| Crystal | Space group | System | Functional | Remark | Result | measured |
|---|---|---|---|---|---|---|
| BaTiO3 | Amm2 | cadmium incorporated on the titanium sublattice (Cd_Ti), 25% Cd-doped | HISS | - | calculated largest eigenvalue gap in the neighborhood of the Fermi level 2.325 eV; calculated HOMO-LUMO gap 2.264 eV; largest local magnetic moment (spin contribution) 0.822 Bohr magnetons | undoped BaTiO3 (phase not stated): band gap 3.41 eV (polycrystal, thermal gap extrapolated to 0 K from high-temperature redox enthalpies, high-temperature equilibrium conductivity) |
| rhombohedral ScCuO2 | - | arsenic incorporated on the oxygen sublattice (As_O), 3.85% As-doped | LDA+U | - | calculated largest eigenvalue gap in the neighborhood of the Fermi level 1.629 eV; calculated HOMO-LUMO gap 0.170 eV | undoped ScCuO2 (3-layer polytype, R-3m): optical gap 3.88 eV (powder, UV-vis absorption spectra) |
| GeSb2Te4 | R3m | ruthenium incorporated on the antimony sublattice (Ru_Sb) (site 2 of 2), 1 of 8 replaced | HSE06 | - | calculated largest eigenvalue gap in the neighborhood of the Fermi level 0.326 eV; calculated HOMO-LUMO gap 0.000 eV | - |
| rock-salt SrO | Fm-3m | - | DSH | - | calculated largest eigenvalue gap in the neighborhood of the Fermi level 6.198 eV; calculated HOMO-LUMO gap 6.198 eV | band gap 5.7 eV |
| Hg3ZrS2Cl6 | P2_1/c | - | CAM-B3LYP | - | calculated largest eigenvalue gap in the neighborhood of the Fermi level 7.046 eV; calculated HOMO-LUMO gap 7.046 eV | - |
| Sn8GeSi7 | P-4 | neutral Si interstitial, 32-atom cell | HSE06 | - | calculated largest eigenvalue gap in the neighborhood of the Fermi level 0.298 eV; calculated HOMO-LUMO gap 0.298 eV | - |
| WAlO4 | C2/m | - | MS1 | - | calculated largest eigenvalue gap in the neighborhood of the Fermi level 1.258 eV; calculated HOMO-LUMO gap 1.258 eV | - |
| PtS | P4_2/m | lutetium incorporated on the platinum sublattice (Lu_Pt) (site 1 of 3), 1 of 16 replaced | HSE06 | - | calculated largest eigenvalue gap in the neighborhood of the Fermi level 0.914 eV; calculated HOMO-LUMO gap 0.000 eV | undoped PtS (P42/mmc): optical gap 0.8 eV (300 K, direct) |
| In3PSb2 | P3m1 | - | B1WC | doubtful: the k-mesh, or the interpolation on it, may be too coarse | calculated largest eigenvalue gap in the neighborhood of the Fermi level 0.370 eV; calculated HOMO-LUMO gap 0.370 eV | - |
| Ba2CdTeO6 | R-3 | neutral cadmium antisite on the barium site (Cd_Ba), 30-atom supercell | HSE06 | - | calculated largest eigenvalue gap in the neighborhood of the Fermi level 2.739 eV; calculated HOMO-LUMO gap 2.739 eV | undoped Ba2CdTeO6 (I4/m): band gap 3.3 eV (powder, diffuse reflectance) |
| SrAuO2 | C2/m | N substituting for O (4-fold site), 1 in 12 | DD-RSH-CAM | - | calculated largest eigenvalue gap in the neighborhood of the Fermi level 3.039 eV; calculated HOMO-LUMO gap 3.039 eV; net spin magnetisation per cell 1 Bohr magnetons; largest local magnetic moment (spin contribution) 0.712 Bohr magnetons | - |
| MgZn2S3 | Pmn2_1 | nitrogen incorporated on the sulfur sublattice (N_S) (next to 1 Mg and 3 Zn), 1 of 12 replaced | LDA | - | calculated largest eigenvalue gap in the neighborhood of the Fermi level 2.264 eV; calculated HOMO-LUMO gap 0.000 eV | - |